1. PbRbCl3 in R-3c, rhombohedral: HSE06 theoretical min. direct gap 3.349 eV
2. SiO2 in P6222, hexagonal, uniaxially strained by -0.8% along [0001]: HSE06@PBE theoretical min. direct gap 7.763 eV; vs expt.: unstrained SiO2 (P42/mnm): optical gap 8.75 eV (single crystal, 290 K, optical absorption threshold)
3. ZrCdO3 in R-3, rhombohedral: HSE12s theoretical min. direct gap 5.287 eV
4. C4H8N2OS in P21/c, monoclinic: sX-LDA theoretical min. direct gap 3.873 eV
5. CsLiInBi in R3m: HSE06 theoretical min. direct gap 0.758 eV, harmonic mean of the directional hole effective masses 0.271 m0
6. CaSiP2O8 in C2/c, monoclinic, under uniaxial strain of -3.6% in the [001] direction, other dimensions fixed: HSE06 theoretical min. direct gap 8.118 eV
7. C12H14N4O6Zn in P-1: r2SCAN+D3(BJ) theoretical min. direct gap 2.790 eV
8. Al4Ga4Se7S in P3m1, trigonal, (0001)-plane biaxial strain: +4.5%: HSE06+D3 theoretical min. direct gap 0.994 eV, strain-induced change in total energy 34.13 meV atom⁻¹, average in-plane normal stress (+ tensile, − compressive) 4.604 GPa
9. Ga4B3As7 in R3m: PBEsol theoretical min. direct gap 0.184 eV
10. C8H18N2O4 in C2/m, monoclinic, pressure: 4 GPa: optB86b-vdW theoretical min. direct gap 4.627 eV
11. C8H28F10N4O2Ti2 in P21/c: LC-ωPBE (remark: not the ground state) theoretical min. direct gap 7.511 eV, maximum atom-resolved spin moment 0.000 μB
12. BaSrAgBi in F-43m, -1% biaxial strain in the (111) plane: HSE06 theoretical min. direct gap 0.567 eV, strain-induced change in total energy 1.392 meV atom⁻¹, average in-plane normal stress (+ tensile, − compressive) -0.583 GPa
13. C8H6N2O2S4 in P-1, triclinic, pressure: 3 GPa: LDA theoretical min. direct gap 0.853 eV
14. Sr2Ta2O7 in C2/m: GW (G0W0 from HSE06) theoretical min. direct gap 6.950 eV; vs expt.: Sr2Ta2O7 (Cmcm): band gap 4.6 eV
15. Pb2TiBaO6 in F-43m, cubic: HSE06 theoretical min. direct gap 3.203 eV
16. Zn4CdMg2O7 in R3m, rhombohedral: r²SCAN theoretical min. direct gap 0.934 eV
17. SnSc2CdO6 in R3, rhombohedral: r2SCANh theoretical min. direct gap 4.128 eV, median energy of optical transitions 9.263 eV
18. ZnNi3O7 in R-3, rhombohedral, +2% biaxial strain parallel to (0001), zero out-of-plane strain: HSE06 theoretical min. direct gap 2.510 eV, strain-induced change in total energy 10.48 meV atom⁻¹, average in-plane normal stress (+ tensile, − compressive) 8.286 GPa
19. HgCd2S2Se in R3m: mBJ theoretical min. direct gap 1.212 eV
20. RhKSe2 in R-3m, rhombohedral, uniaxially strained by +2% along [0001]: LDA theoretical min. direct gap 0.825 eV
21. Pt2MoSe5Te in Cm, monoclinic: HSE06 theoretical min. direct gap 0.491 eV
22. CH5NO2 in Pc, monoclinic, pressure: 4 GPa: LDA theoretical min. direct gap 4.049 eV
23. TiZrSr2O6 in C2/m, monoclinic: HSE06 theoretical min. direct gap 4.248 eV
24. AsOI in P-1: AK13 theoretical min. direct gap 2.333 eV